{"formula": "CdS", "sg": "Cmc21", "observed": "CdS (wurtzite, zincblende): band gap 2.42 eV (300 K, direct)", "xc": "HSE06@PBE", "calculated bandgap energy [eV]": 2.1}
{"formula": "cubic Li2S", "case": "-1.5% (110) biaxial strain", "xc": "HSE06@PBE", "calculated bandgap energy [eV]": 4.2}
{"formula": "tetragonal Co2YSi2", "sg": "I4/mmm", "xc": "PBEsol", "calculated bandgap energy [eV]": 0.0}
{"formula": "zinc-blende CuBr", "case": "P = 1.5 GPa", "observed": "CuBr (F-43m) at ambient pressure: band gap 2.94 eV (298 K)", "xc": "PBE+D3", "calculated bandgap energy [eV]": 1.0}
{"formula": "CaF2", "sg": "Fm-3m", "case": "+2% biaxial strain in the (111) plane", "observed": "unstrained CaF2 (Fm-3m): band gap 12.0 eV (298 K)", "xc": "PBE+D3", "calculated bandgap energy [eV]": 7.0}
{"formula": "rhombohedral SnCaN2", "sg": "R-3m", "xc": "BLYP", "calculated bandgap energy [eV]": 0.2}
{"formula": "tetragonal In3P2Sb", "sg": "I-4m2", "xc": "PBEsol", "calculated bandgap energy [eV]": 0.0}
{"formula": "alpha-Li2O", "case": "-2% (001) biaxial strain", "observed": "unstrained Li2O (Fm-3m): band gap 8.0 eV (single crystal)", "xc": "PBE+D3", "calculated bandgap energy [eV]": 5.3}
{"formula": "periclase (MgO)", "observed": "band gap 7.8 eV (rock-salt, approximate)", "xc": "GW (G0W0@PBEsol)", "calculated bandgap energy [eV]": 7.3}
{"formula": "rock-salt BaS", "sg": "Fm-3m", "observed": "band gap 4.0 eV", "xc": "PBE0@PBE", "calculated bandgap energy [eV]": 3.7}
{"formula": "tetragonal B2NAs", "sg": "P-4m2", "case": "-1% (100) biaxial strain", "xc": "revTPSS", "calculated bandgap energy [eV]": 0.0}
{"formula": "tetragonal Zn2MgO3", "sg": "I-4m2", "observed": "Zn2MgO3 (alloy, P63mc): band gap 3.99 eV (film, optical transmission)", "xc": "GW (G0W0@PBE)", "calculated bandgap energy [eV]": 3.0}
{"formula": "zinc-blende CdTe", "sg": "F-43m", "case": "+2.4% biaxial strain in the (001) plane", "observed": "unstrained CdTe (sphalerite, F-43m): band gap 1.5 eV (at Γ)", "xc": "GW (G0W0@PBE)", "calculated bandgap energy [eV]": 1.2}
{"formula": "Na8S3O", "sg": "Pm-3m", "xc": "HSE06@PBE", "calculated bandgap energy [eV]": 3.3}
{"formula": "rock-salt MgSe", "case": "P = 3 GPa", "observed": "MgSe (zinc blende, F-43m) at ambient pressure: band gap 4.05 eV (300 K)", "xc": "PBE", "calculated bandgap energy [eV]": 1.9}
{"formula": "cubic NbZr3N4", "sg": "Pm-3m", "case": "constrained to the Ti3NbN4 lattice", "xc": "LDA", "calculated bandgap energy [eV]": 0.0}
{"formula": "InTe", "sg": "Fm-3m", "case": "at 8 GPa", "observed": "InTe (I4/mcm) at ambient pressure: band gap 0.22 eV (polycrystal, optical absorption)", "xc": "PBE", "calculated bandgap energy [eV]": 0.0}
{"formula": "rhombohedral NaNCO", "sg": "R3m", "case": "-1% (0001) biaxial strain", "xc": "r2SCAN", "calculated bandgap energy [eV]": 5.0}
{"formula": "trigonal Au3CsTe2", "sg": "P-3m1", "xc": "PBEsol", "calculated bandgap energy [eV]": 1.6}
{"formula": "hexagonal Be", "sg": "P63/mmc", "case": "P = 3 GPa", "observed": "Be (P63/mmc) at ambient pressure: band gap 0 eV (a metal, no gap)", "xc": "LDA", "calculated bandgap energy [eV]": 0.0}
{"formula": "fluorite-type SrCl2", "sg": "Fm-3m", "observed": "band gap 7.5 eV", "xc": "r2SCAN", "calculated bandgap energy [eV]": 6.0}
{"formula": "trigonal In3Pd2", "sg": "P-3m1", "xc": "MS2", "calculated bandgap energy [eV]": 0.0}
{"formula": "rhombohedral NbAlC", "sg": "R3m", "xc": "optB88-vdW", "calculated bandgap energy [eV]": 0.0}
{"formula": "B2 AlCo", "sg": "Pm-3m", "case": "uniaxial [001] strain of +2%, laterally clamped", "observed": "unstrained AlCo (Pm-3m): band gap 0 eV (metallic, no gap)", "xc": "optB88-vdW", "calculated bandgap energy [eV]": 0.0}
{"formula": "rhombohedral CdCN2", "sg": "R-3m", "case": "P = 5 GPa", "xc": "rev-vdW-DF2", "calculated bandgap energy [eV]": 2.2}
{"formula": "cubic Na2KSb", "sg": "Fm-3m", "observed": "band gap 1.0 eV (cubic, AlCu2Mn type, p-type)", "xc": "GW (G0W0@PBE)", "calculated bandgap energy [eV]": 1.6}
{"formula": "CuAu-ordered In0.5Ga0.5P", "sg": "P-4m2", "case": "-1.5% (001) biaxial strain", "observed": "unstrained In0.5Ga0.5P (alloy, F-43m): band gap 1.9 eV (298 K, direct, random alloy (disordered Ga/In))", "xc": "HSE06@PBE", "calculated bandgap energy [eV]": 1.8}
{"formula": "wulfenite (MoPbO4)", "sg": "I41/a", "xc": "PBEsol", "calculated bandgap energy [eV]": 2.5}
{"formula": "rock-salt RbF", "sg": "Fm-3m", "observed": "band gap 10.3 eV (NaCl structure)", "xc": "rSCAN", "calculated bandgap energy [eV]": 6.4}
{"formula": "C", "sg": "R-3m", "case": "+2.4% biaxial strain in the (0001) plane", "observed": "unstrained C (phase not stated): band gap 5.2 eV", "xc": "GFN1-xTB (tight binding)", "calculated bandgap energy [eV]": 0.0}
{"formula": "zinc-blende BeSe", "case": "-0.75% (001) biaxial strain", "observed": "unstrained BeSe (F-43m): band gap 4.2 eV", "xc": "HSE06@PBE", "calculated bandgap energy [eV]": 3.4}
{"formula": "Hf2InC MAX phase", "sg": "P63/mmc", "observed": "band gap 0 eV (211 MAX phase, a metal, no gap)", "xc": "LDA", "calculated bandgap energy [eV]": 0.0}